HSE06 gives orthorhombic Co1 Mo2 Ni1 Rh4 in Ima2 a magnetic moment of 0.3 Bohr magnetons per atom.

PBEsol predicts that a film with its surfaces parallel to the (0001) planes of In3 Ti4 (~12 Å slab cut parallel to {0001} of the hexagonal parent structure, with Mg occupying the outermost In sites) has a magnetic moment of 0.2 Bohr magnetons per atom.

r2SCAN gives the (001) surface plane of tetragonal Cr1 Hf2 N3 in I4/mmm (d_slab = 13.1 Å) a magnetic moment of 0.5 Bohr magnetons per atom.

MS-B86bl gives the (110) surface plane of tetragonal Al5 Co2 Ir1 Ni2 in P4mm (d_slab = 8.2 Å) a magnetic moment of 0.1 Bohr magnetons per atom.

PBEsol predicts that the (100) surface plane of tetragonal Au3 Ti2 in P4/nmm (d_slab = 10.1 Å) has a magnetic moment of 0.1 Bohr magnetons per atom.

HSE06 gives a (100) film of CaCuP2 (about 10 Å thick (on the ordered crystal's own axes), with La for the outermost Ca) a magnetic moment of 0.0 Bohr magnetons per atom.

HSE06 gives tetragonal S1 Sb1 U1 in P4/nmm a magnetic moment of 1.0 Bohr magnetons per atom.

PBEsol predicts that the (110) surface plane of cubic Al1 Fe2 Ti1 in Fm-3m (d_slab = 8.1 Å) has a magnetic moment of 0.4 Bohr magnetons per atom.

MVS gives the (100) surface of BaFe2Se4 in I4/m (7.7 Å film) a magnetic moment of 1.2 Bohr magnetons per atom.

PBEsol predicts that the (100) surface of UPS in P4/nmm (7.4 Å film) has a magnetic moment of 0.6 Bohr magnetons per atom.

PBEsol gives the (110) surface plane of tetragonal Co1 Ni4 in I4/m (d_slab = 11.6 Å) a magnetic moment of 0.9 Bohr magnetons per atom.

HSE06 gives the (010) surface plane of monoclinic Cr1 Cu2 Na2 Te4 in C2/m (d_slab = 4.0 Å) a magnetic moment of 0.2 Bohr magnetons per atom.

LDA predicts that the (110) surface plane of tetragonal Co5 Mn3 Ni2 in P4/mmm (d_slab = 6.9 Å) (remark: not the ground state) has a magnetic moment of 1.8 Bohr magnetons per atom.

r2SCAN predicts that the (100) surface plane of tetragonal Ge1 V1 Y1 in P4/nmm (d_slab = 9.6 Å) (remark: doubtful) has a magnetic moment of 0.1 Bohr magnetons per atom.

HSE06 predicts that monoclinic Cu6 Mn1 Pt2 in C2/m (remark: not the ground state) has a magnetic moment of 0.5 Bohr magnetons per atom.

HSE06 gives the (11-20) surface plane of hexagonal Co1 Ni3 in P-6m2 (d_slab = 6.1 Å) (remark: doubtful: the cells may be in different spin or electronic states, so their differences needn't come from the stated change) a magnetic moment of 1.1 Bohr magnetons per atom.

LDA gives the (100) surface plane of tetragonal Br5 Cl1 Cs2 Ir1 in I4mm (d_slab = 14.7 Å) a magnetic moment of 0.1 Bohr magnetons per atom.

HSE03 predicts that a film with its surfaces parallel to the (10-10) planes of Co1 Pt1 (approximately 9 Å thick, with Ni on the outermost Pt sites) has a magnetic moment of 1.3 Bohr magnetons per atom.

PBEsol gives the (101) surface plane of tetragonal Fe1 Ir4 Zn1 in P4/mmm (d_slab = 10.5 Å) (remark: not the ground state) a magnetic moment of 0.4 Bohr magnetons per atom.

HSE12s gives tetragonal Au1 Fe1 Ga2 Rh4 in P4/mmm (remark: doubtful: it relaxed to a cell whose proportions differ from the given one's by over 8%) a magnetic moment of 0.7 Bohr magnetons per atom.

HSEsol gives the (110) surface plane of tetragonal Al2 Cr1 Mn1 in P4mm (d_slab = 4.1 Å) a magnetic moment of 2.0 Bohr magnetons per atom.

r2SCAN predicts that the (110) surface plane of tetragonal Mo1 O4 Zr1 in I41/amd (d_slab = 3.5 Å) has a magnetic moment of 0.3 Bohr magnetons per atom.

PBEsol+SOC predicts that the (101) surface plane of tetragonal praseodymium oxytelluride in I4/mmm (d_slab = 7.6 Å) has a magnetic moment of 0.8 Bohr magnetons per atom.

WC predicts that UCuBi2 in P4/nmm (remark: not the ground state) has a magnetic moment of 0.6 Bohr magnetons per atom.

PBEsol+SOC predicts that the (111) surface plane of cubic cesium hexachloroosmate in Fm-3m (d_slab = 11.7 Å) has a magnetic moment of 0.2 Bohr magnetons per atom.

r2SCAN predicts that monoclinic Co8 Fe3 Ni2 in C2/m has a magnetic moment of 1.8 Bohr magnetons per atom.

GAM gives hexagonal GOS in P-3m1 a magnetic moment of 2.8 Bohr magnetons per atom.

HSE12s predicts that the (001) surface plane of orthorhombic C3 Fe1 La3 in Cmcm (d_slab = 5.4 Å) has a magnetic moment of 0.3 Bohr magnetons per atom.

PBEsol+SOC gives tetragonal Ag1 As2 Ce1 in P4/nmm a magnetic moment of 0.1 Bohr magnetons per atom. In the lab, Ag1 As2 Ce1 (orthorhombic ordered variant of HfCuSi2 type, Pbcm) shows a saturation moment per atom of 0.3 μB (single crystal, in a saturating field, 2 K, isothermal magnetisation).

WC predicts that CoPt3Ni2 in Cmmm has a magnetic moment of 0.7 Bohr magnetons per atom.

HSE06+D3(BJ) gives a sheet of VSb3Se8 in R-3m (2 layers) a magnetic moment of 0.2 Bohr magnetons per atom.

HISS gives monoclinic Co1 Fe6 Mn1 Ni6 Pt2 in Cm a magnetic moment of 1.9 Bohr magnetons per atom.